r2SCAN+rVV10 gives CsCuHgCl4 [No. 11] a V/N of 26.4 A^3/atom.
r2SCAN+U gives monoclinic LiV2(PO4)3 a V/N of 11.6 A^3/atom. In experiments on it, the volume is 11.44 Å³/atom (diffraction).